Calculated properties

[r2SCAN+rVV10] Cu2MgSnTe4 [I-42m], neutral Te vacancy, Te-rich: formation energy = 1.96 eV
[r²SCAN] HfRhGa [Pnma, #62]: net magnetic moment = 0.00 μB per atom
[r2SCANh] CoAl₂O₄ [Fd-3m, #227], V_O⁰ defect, O-rich: formation energy = 6.59 eV
[r²SCAN] BaSn₃O₄ [R-3m, #166]: formation energy = -1.68 eV per atom
[HSE06] rock-salt SrSe [Fm-3m]: volume = 30.9 Å³ per atom [lab value: volume = 30.23 Å³/atom (diffraction)]
[r²SCAN] Mn₈Fe₂₄Si₃₂C [R3, #146], no spin: volume = 10.7 Å³ per atom
[r2SCAN+rVV10] AsPO₄ [Pnma, #62], (100) facet: semilocal ionisation energy = 9.66 eV, semilocal electron affinity = 4.23 eV
[r²SCAN] Mg₄CdTl₃ [P4/mmm, #123]: density = 7.38 g/cm³, energy above competing phases = 18 meV/atom, cohesive energy = 1.81 eV/atom, states at Fermi level = 0.34 per eV per atom